Simulation summary

When β-HgS is calculated with DFT-r2SCAN, the formation energy is -0.21 eV per atom. Experiment gives HgS (F-43m) a formation enthalpy of -53.6 kJ/mol (black, cubic).
When MnP-type NiSi [Pnma] is calculated with r2SCAN+rVV10, the shear modulus is 95 GPa and the Young's modulus is 242 GPa. Experiment gives NiSi (Pnma) a Young's modulus of 132 GPa (average in polycrystalline thin film).
We ran DFT-r2SCAN on a σ-Nb$_{2}$Al(301) slab and found that its work function is 3.70 eV.
We ran DFT-r2SCAN on HfGa$_{2}$ [I4$_{1}$/amd] and found that its shear modulus is 72 GPa and its Young's modulus is 178 GPa.
We ran DFT-r2SCAN on TiTaOs$_{2}$ [Fm-3m] and found that its magnetic moment is 0.00 μB per atom.
We ran DFT-r2SCAN on La$_{6}$MoO$_{12}$ [R-3] and found that its depth of the self-trapped electron's level is 1.73 eV and its electron self-trapping energy is 0.80 eV.
We ran DFT-r2SCAN on TiCrB$_{4}$ [P6/mmm] and found that its bulk modulus is 247 GPa.
When cubic Hf$_{3}$N$_{4}$ [I-43d] is calculated with the study of doping limits (r2SCAN, against HSE06's band edges), the n-type doping limit below the conduction-band bottom is 0.30 eV and the p-type doping limit above the valence-band top is 0.07 eV.
When a PdGe$_{2}$(010) slab [Pnnm] is calculated with DFT-r2SCAN, the adsorption energy of H by r2SCAN is -0.15 eV, the adsorption energy of CO by r2SCAN is -0.681 eV and the adsorption energy of H less that of CO by r2SCAN is 0.53 eV.
When Zr$_{2}$Ga$_{2}$AlC$_{4}$ [P6$_{3}$/mmc] is calculated with DFT-r2SCAN, the volume is 12.2 Å³ per atom.
We ran DFT-r2SCAN on Y$_{6}$RuO$_{12}$ [R-3] and found that its formation energy is -3.28 eV per atom.
When Hg$_{2}$Ir$_{2}$O$_{7}$ [Fd-3m] is calculated with DFT-r2SCAN, the formation energy is -0.71 eV per atom.
When ZrO$_{2}$ [Pca2$_{1}$] is calculated with DFT-r2SCAN, the depth of the self-trapped electron's level is 0.97 eV, the electron self-trapping energy is 0.28 eV and the self-trapping energy of an electron on a metal or metalloid is 0.28 eV.
We ran DFT-r2SCAN on alpha-AlF$_{3}$ [R-3c] and found that its bulk modulus is 47 GPa. In experiments on it, the bulk modulus is 53.06 GPa (powder, 295 K, diamond-anvil X-ray diffraction).
When Ta$_{2}$FeAl$_{3}$ [P6$_{3}$/mmc] is calculated with DFT-r2SCAN, the root-mean-square Fermi velocity is 3.32 10⁵ m/s, the plasma frequency along a is 2.57 eV, the plasma frequency along b is 2.57 eV and the plasma frequency along c is 2.66 eV.
When Y$_{7}$ZrSi$_{8}$O$_{28}$ [P1] is calculated with DFT-r2SCAN, the density is 4.09 g/cm³, the energy above competing phases is 36 meV/atom and the cohesive energy is 6.89 eV/atom.
We ran DFT-r2SCAN on a Hf$_{2}$Nb$_{2}$C$_{3}$(31-1) slab [C2/m] and found that its adsorption energy of CO by r2SCAN is -2.71 eV.
When Zr$_{2}$NiAs$_{2}$ [P6$_{3}$/mmc] is calculated with DFT-r2SCAN, the formation energy is -1.14 eV per atom.
We ran DFT-r2SCAN on MnGa$_{2}$ [P4/mmm] and found that its largest atomic moment is 2.53 μB, its magnetisation is 0.00 T, its size of the spin polarisation at Fermi level is 0.00 % and its lead of parallel spins over the best other order is -30 meV per magnetic atom.
We ran DFT-r2SCAN on Ni5ZrO4(BO3)2 [Pnma] and found that its magnetic moment is 0.00 μB per atom.
We ran DFT-r2SCAN on Ba$_{3}$W$_{2}$O$_{9}$ [R-3c] and found that its density is 7.36 g/cm³, its energy above competing phases is 0 meV/atom and its cohesive energy is 6.32 eV/atom.
When a Fe$_{2}$Co$_{5}$Ge(010) slab [Pbam] is calculated with DFT-r2SCAN, the surface energy is 1.87 J/m².
We ran r2SCAN+rVV10 on a Ruddlesden-Popper Ba$_{2}$SnO$_{4}$(001) slab [I4/mmm] and found that its surface energy is 0.70 J/m².
When Au$_{32}$TeS$_{15}$ [P-43m] is calculated with B3LYP, the formation energy is -0.27 eV per atom.